DFT results

crystal & space group & theory & remark & V/N [Å3/atom] & lab value \\
\hline
ZnTa$_{2}$O$_{6}$ (zinc tantalate) & Imm2 & r2SCAN & - & 12.0 & ZnTa2O6 (Pbcn): volume 11.32 Å³/atom (diffraction) \\
TaNi$_{3}$Al$_{2}$ & P4/mmm & r2SCAN & - & 12.5 & - \\
SrCu2Si2 & I4/mmm & r2SCAN & - & 17.2 & volume 17.64 Å³/atom (diffraction) \\
Zr$_{2}$Ni$_{3}$Sn$_{2}$ & R3m & PBEsol & - & 16.7 & - \\
Ba$_{3}$SrRh$_{2}$H$_{10}$ & Pmm2 & PBEsol & - & 15.1 & - \\
CaYS$_{2}$ & C2/m & SG4 & - & 21.0 & - \\
LiO$_{2}$ (lithium superoxide) & Pbca & r2SCAN & - & 9.3 & LiO2 (Fm-3m): volume 8.59 Å³/atom (diffraction) \\
Pd5AuCu8 & Amm2 & r2SCAN & - & 13.2 & - \\
La$_{3}$FeC$_{3}$ & Cmcm & r2SCAN & doubtful & 18.6 & - \\
BaAu4As2 & C2/m & r2SCAN & - & 24.7 & - \\
EuPd3 & Pm-3m & PET-OMat-S (machine-learned potential) & - & 18.4 & - \\
Y4Cu4O4Se3S & I4mm & MACE-MPA-0+D3(BJ) (machine-learned potential) & - & 15.8 & - \\
Co$_{3}$Ag$_{3}$Cu & R3m & r2SCAN & - & 13.9 & - \\
CoPt2 & P-62m & MACE-MPA-0 (machine-learned potential) & - & 14.3 & - \\
Ga$_{12}$Sn$_{3}$Sb$_{6}$Te$_{2}$S & Fmm2 & HSE06 & - & 28.7 & - \\
Sr2PbSnO & P4/mmm & r2SCAN & - & 26.5 & - \\